First-principles data

1. ordered Al0.5In0.5N in Cm, +1.5% (001) biaxial strain: DFT-r2SCAN computed lowest direct bandgap 1.598 eV; vs measured: Al0.5In0.5N (alloy, wurtzite, P63mc): optical gap 2.56 eV (film, sputtered on sapphire, degenerate n-type 10^20-10^21 cm-3, Burstein-Moss shifted)
2. HgZnSe2 in R3m, +2% biaxial strain in the (0001) plane: PET-OMat-S (machine-learned potential) strain-induced change in total energy 5.775 meV/atom, mean biaxial stress (tension positive) 1.654 GPa
3. CrVO4-III: DFT-HSE06 computed band gap 3.11 eV; vs measured: optical gap 2.62 eV (from a Tauc plot for direct transitions, at room temperature, by optical absorption, on a pressed polycrystalline pellet)
4. W6CdSiSe6 in P-6: DFT-PBE atomic volume 20.1 Å³/atom